DFT results

With GW (G₀W₀@PBE), we obtain for rock-salt RbF (space group No. 225) a calculated smallest direct gap of 8.839 eV. As measured, it has a band gap of 10.3 eV (NaCl structure). With DFT-r2SCAN, we obtain for 4H-SiC (+2.4% uniaxial strain along [1-100]) a calculated smallest direct gap of 3.684 eV. As measured, unstrained SiC (3C, F-43m) has a smallest direct gap of 6.0 eV (298 K). Calculations on ZrTiO4 (space group P-4m2) (at 20 GPa) with DFT-PBE yield a calculated smallest direct gap of 2.547 eV. Experimentally, ZrTiO4 (alloy, Pbcn) at ambient pressure has a band gap of 3.65 eV (diffuse reflectance at room temperature). With HSEsol, we obtain for InScO₃ (space group No. 148) a calculated smallest direct gap of 4.981 eV. With GW (G₀W₀@PBE), we obtain for PbTe (space group No. 225) a calculated smallest direct gap of 1.004 eV. Experiment gives it a smallest direct gap of 0.32 eV (rocksalt, 300 K). With DFT-PBE, we obtain for YLuN₂ (space group No. 123) (remark: doubtful: the gap is so narrow that the bands may be crossed or inverted) a calculated smallest direct gap of 0.048 eV. With DFT-PBE, we obtain for ordered Ga₀.₆₂₅Al₀.₃₇₅As (space group No. 156) (P3m1 order with 12% unlike pairs) a calculated smallest direct gap of 0.544 eV. With mBJ, we obtain for KNaSbNbO₆ (space group No. 216) (+3% biaxial strain in the (110) plane) a calculated smallest direct gap of 2.590 eV. With DFT (LDA), we obtain for Rb2Ge2Cl3Br3 (space group P-4m2) a calculated smallest direct gap of 0.160 eV. With DFT-HSE06, we obtain for wurtzite InN a calculated smallest direct gap of 0.381 eV. As measured, InN (P63mc) has a band gap of 0.7 eV (photoluminescence). Calculations on ordered MoS₁.₅Se₀.₅ (space group No. 164) with HSE06@PBE yield a calculated smallest direct gap of 1.389 eV. With PBE+D3(BJ), we obtain for LiAgCl₂ (space group No. 166) (-2% uniaxial strain along [0001]) a calculated smallest direct gap of 3.187 eV. With GW (G₀W₀@PBE), we obtain for Mo2STe3 (space group P3m1) a calculated smallest direct gap of 0.951 eV. With DFT-PBE, we obtain for ordered Mg₀.₅Zn₀.₅O (space group No. 166) a calculated smallest direct gap of 2.739 eV. In experiments on Mg0.5Zn0.5O (alloy, P63mc), the band gap is 4.5 eV (film). Calculations on ordered Cd₀.₅Zn₀.₅S₀.₅Se₀.₅ (space group No. 156) (+2% biaxial strain in the (0001) plane) with HSE06@PBE yield a calculated smallest direct gap of 1.967 eV. Experimentally, Cd0.5Zn0.5S0.5Se0.5 (wurtzite, P63mc) has a band gap of 2.43 eV (film, 300 K, optical transmission). With DFT-PBE, we obtain for ordered ScIn₀.₅Ga₀.₅Se₃ (space group No. 146) (+2% biaxial strain in the (0001) plane, other dimensions held) a calculated smallest direct gap of 0.491 eV.